First-principles data

Compound	Space group	System	Theory	Remark	Result	lab value
Ga7N2P4As	No. 160	-	DFT (PBEsol)	-	formation energy per atom -0.23 eV per atom	-
KBrCl2	R-3m	-	DFT (PBEsol)	-	elastic tensor component C13 7.74 GPa; elastic tensor component C33 28.91 GPa; elastic tensor component C44 7.18 GPa; ν_VRH 0.363; vL (polycrystal) 2.656 km s⁻¹; isotropic aggregate VS 1.231 km s⁻¹	-
Mg2Cd2Zn2Te5S	No. 5	-	DFT (PBEsol)	-	isotropic aggregate VS 1.790 km s⁻¹; θD^el 193.0 K	-
Ge3Si7	R3m	+1.5% biaxial strain in the (0001) plane, other dimensions held	Tersoff (force field)	without LO-TO splitting	top zone-centre optical mode 505 cm^-1	Ge3Si7 (alloy, Fd-3m): highest zone-centre phonon 499 cm⁻¹ (film, Raman)